| Crystal | Space group | System | experiment | Theory | Remark | Result |
|---|---|---|---|---|---|---|
| LiZnBiF₆ | P3 | - | - | PBEsol | - | ΔHf -2.45 eV atom⁻¹ |
| ScSnTe | P4/nmm | +0.5% (001) biaxial strain | - | PBEsol | - | average DOS within approximately ±0.2 eV of the Fermi level 0.515 states/eV per atom; strain energy Es 0.628 meV per atom; mean in-plane stress (negative in compression) 0.752 GPa |
| Ca₂MgTe₃ | Immm | - | - | SevenNet-l3i5 (machine-learned potential) | - | atomic volume 30.8 Å³/atom |
| TiAgAl₆ | P4/mmm | - | - | PBEsol | doubtful: the cell is unstable against strain in DFT | C11 158.2 GPa; C12 78.04 GPa; C13 72.68 GPa; C33 145.7 GPa; C44 -35.25 GPa |
| vanadium aluminum carbide (V₂AlC) | R3̄m | - | V2AlC (P63/mmc): formation enthalpy = -188.3 kJ/mol (298 K, from measured equilibrium temperature) | RPA@r²SCAN | - | ΔHf -0.45 eV atom⁻¹ |
| Sr₂SnI₆ | C2/m | -1.5% (001) biaxial strain | - | r²SCAN50 | - | theoretical band gap Eg 5.19 eV |
| BeCuAgGeS₄ | I4̄ | - | - | PBEsol | - | lowest q = 0 optical phonon frequency ν_opt (minus sign if imaginary) 68.23 cm^-1 |
| CoNiCuSn₂ | P3m1 | - | - | LAK | - | ΔHf 0.16 eV atom⁻¹ |
| LaRu₃B₂ | P6/mmm | - | - | PET-OMat-S (machine-learned potential) | - | ΔHf -0.39 eV atom⁻¹ |
| alpha-N | Pa-3 | at 1 GPa | - | r²SCAN+D3(BJ) | doubtful: the result may have an error that comes from the set-up or the analysis | lowest q = 0 optical phonon frequency ν_opt (minus sign if imaginary) 30.35 cm^-1 |
| La₂SeF₂Cl₂ | R3̄m | uniaxial strain ε = -1.2% along [11̄00] | - | r²SCAN+D3(BJ) | without LO-TO splitting | top zone-centre optical mode 333 cm^-1 |
| BaBi₂S₄ | R3̄m | - | - | HSE12 | - | theoretical smallest valence-to-conduction band gap at the same k-point 1.923 eV |
| iodine chloride (ICl) | Cm | - | ICl (P21/c): volume = 35.72 Å³/atom (diffraction) | LDA | - | atomic volume 33.5 Å³/atom |
| NiSn2 | Fm-3m | - | - | HSE06 | doubtful | average DOS within approximately ±0.2 eV of the Fermi level 0.308 states/eV per atom; average Fermi velocity 10.68 10⁵ m/s |
| Mg₆ZnO₇ | R3̄m | external pressure of 8 GPa | - | HSE06 | - | theoretical smallest valence-to-conduction band gap at the same k-point 5.752 eV |
| SrAgIrGe₂ | I4̄m2 | - | - | PET-OMat-S (machine-learned potential) | - | C44 39.76 GPa; Poisson's ratio (Voigt–Reuss–Hill average) 0.319; polycrystalline longitudinal sound velocity 3.651 km s⁻¹; isotropic aggregate VS 1.881 km s⁻¹; Debye temperature (elastic) 228.5 K |
| Ti₂Ta₅Mo | I4/mmm | - | - | HSE06 | - | atomic volume 17.3 Å³/atom |
| MgAuIn | F-43m | - | - | PBEsol | - | lowest q = 0 optical phonon frequency ν_opt (minus sign if imaginary) 128.2 cm^-1; dimensionless electron–phonon coupling λel-ph 0.317; electronic mean free path ℓ at 300 K 17.97 nm |
| Y₂SbTe | C2/m | - | - | HSE06 | - | theoretical band gap Eg 0.00 eV |
| Sc₅Co₄Ni | P4/mmm | +2.4% [100] uniaxial strain, lateral dimensions fixed | - | HSE06 | doubtful: the cells may be in different spin or electronic states, so their differences needn't come from the stated change | average DOS within approximately ±0.2 eV of the Fermi level 0.375 states/eV per atom; spin polarisation near the Fermi level 3.92 %; largest atomic spin magnetic moment 1.529 μB; strain energy Es 6.044 meV per atom |
| Ba₂Cu | P3̄m1 | - | - | r2SCAN | without LO-TO splitting | top zone-centre optical mode 108 cm^-1 |
| BaTiAs₂ | P6₃/mmc | - | - | SevenNet-0 (machine-learned potential) | without LO-TO splitting | top zone-centre optical mode 224 cm^-1 |
| Zr₂Nb₂Pd | I4/mmm | - | - | HSE06 | doubtful: it includes the strain energy of another functional's geometry | ΔHf -0.34 eV atom⁻¹ |
| ZrSeTe | C2/m | -0.8% uniaxial strain along [100] | - | BEEF-vdW | - | average DOS within approximately ±0.2 eV of the Fermi level 0.135 states/eV per atom |